Calculated properties

2H-molybdenum(IV) telluride, sheet, number of layers: 1 | rVV10 | electron affinity 3.98 eV [observed: MoTe2 (P63/mmc): electron affinity = 4.14 eV (film, 5.6 nm, UPS valence edge combined with the Tauc gap)]
Mg3ZnO4(11-20) surface (space group No. 166), 7.5 Å thick layer | DFT-r2SCAN | electron affinity 2.89 eV
Cr3AlO4Cl4, sheet | DFT-HSE06 (remark: doubtful) | electron affinity 4.08 eV
Li2HCl(11-20) surface (space group No. 166), 5.0 Å thick layer | DFT-PBE | electron affinity 1.77 eV
AlInO3(11-20) surface (space group No. 161), 10.4 Å thick layer | PBE+D3(BJ) | electron affinity 5.03 eV
HgZnTe2(11-20) surface (space group No. 160), 8.9 Å thick layer | DFT (LDA) | electron affinity 3.94 eV
c-elemental silicon(001) surface, 6.8 Å slab, dangling bonds saturated with H | DFT (LDA) | electron affinity 3.83 eV
SnBiSbSe4, sheet | DFT-PBEsol (remark: doubtful) | electron affinity 5.43 eV
orthorhombic GeS (space group Pnma), sheet, 1 layer | rev-vdW-DF2 | electron affinity 3.57 eV [observed: GeS (Pnma): electron affinity = 4.11 eV (photoemission ionisation energy minus band gap)]
W2MoS5Se (space group Cm), sheet, 1 layer | DFT (LDA) (remark: doubtful) | electron affinity 4.36 eV
hafnium germanate (HfGeO4) (space group No. 65), (100) facet, 9.7 Å thick layer | HSE06@PBE | electron affinity 6.48 eV
Janus SnSSe (space group No. 156), sheet, 3L | PBE+D3 (remark: doubtful) | electron affinity 5.07 eV